{"formula": "MgHgSe2", "sg": "Cm", "case": "neutral Hg vacancy, under +2% of biaxial strain in the (10-10) plane ({211} on the underlying cubic axes), 36-atom cell", "xc": "GGA-PBEsol", "calculated largest energy gap near the Fermi level [eV]": 0.619, "calculated HOMO-LUMO energy gap ΔEHL [eV]": 0.000}
{"formula": "Ti2CSn MAX phase", "sg": "P63/mmc", "case": "Pb substituting for Sn, 1 in 8", "xc": "GGA-PBE", "unit-cell parameter a [angstrom]": 3.181, "lattice parameter c [angstrom]": 13.82, "average distance from the impurity site to the 12 nearest atoms [angstrom]": 3.089, "relative variation of the volume per atom [%]": 0.583}
{"formula": "ThGeO4", "sg": "I41/amd", "xc": "r2SCANh", "calculated band gap [eV]": 5.59}
{"formula": "zinc-blende CdTe", "sg": "F-43m", "case": "(110) surface, 7.0 Å film", "xc": "DFT-LDA", "VBM depth below vacuum [eV]": 5.47, "lab value": "ionisation energy 5.78 eV ((110) face, photothreshold)"}
{"formula": "Ag2CeYSe4", "sg": "C2/m", "case": "V(Ag)⁰ center, pure-element reservoirs, 32-atom supercell", "xc": "MACE-MPA-0 (machine-learned potential)", "energy of formation [eV]": -0.59}
{"formula": "AgCuIn2Se4", "sg": "I-4", "case": "V(Ag)⁰ center, 32-site supercell", "xc": "PW91", "calculated HOMO-LUMO energy gap ΔEHL [eV]": 0.000}
{"formula": "bcc iron", "case": "(110)-oriented surface, 17.7 Å thin film", "xc": "DFT-LDA", "magnetic moment per atom [μ_B/atom]": 2.21}
{"formula": "FeB-type hafnium monosilicide", "case": "(100)-oriented surface, 6.8 Å thin film", "xc": "DFT-LDA", "electron work function [eV]": 2.74}
{"formula": "CdBiS2Cl", "sg": "Pnma", "xc": "GGA-PBEsol", "mean atomic volume [Å³/atom]": 23.1, "lab value": "volume 23.76 Å³/atom (293 K, diffraction)"}
{"formula": "Hg7Se2Te5", "sg": "Cm", "xc": "MACE-MPA-0+D3(BJ) (machine-learned potential)", "bulk modulus B0 [GPa]": 39}
{"formula": "osbornite (titanium nitride)", "xc": "GGA-PBEsol", "electronic density of states near the Fermi level (within about 0.2 eV) [states/eV per atom]": 0.402, "⟨vF⟩ [10⁵ m/s]": 7.327}
{"formula": "hcp ruthenium", "case": "(10-10)-oriented surface, 4.6 Å thin film", "xc": "AM05", "remark": "doubtful: it includes the strain energy of another functional's geometry", "γ_surf [J/m²]": 3.39}
{"formula": "Al2GaB3P6", "sg": "Cm", "xc": "r²SCAN", "remark": "doubtful: it includes the strain energy of another functional's geometry", "ΔEf [eV atom⁻¹]": -0.27}
{"formula": "Pt2Pd3", "sg": "C2/m", "case": "(100)-oriented surface, 12.1 Å thin film", "xc": "GGA-PBE", "electronic density of states near the Fermi level (within about 0.2 eV) [states/eV per atom]": 2.020}
{"formula": "TlSbPBr", "sg": "R3m", "case": "(11-20)-oriented surface, 6.0 Å thin film", "xc": "GGA-PBE", "calculated band gap [eV]": 0.98}
{"formula": "Ru3Ga4", "sg": "C2/m", "case": "(001)-oriented surface, 4.8 Å thin film", "xc": "GGA-PBE", "remark": "doubtful: it includes the strain energy of another functional's geometry", "γ_surf [J/m²]": 1.34}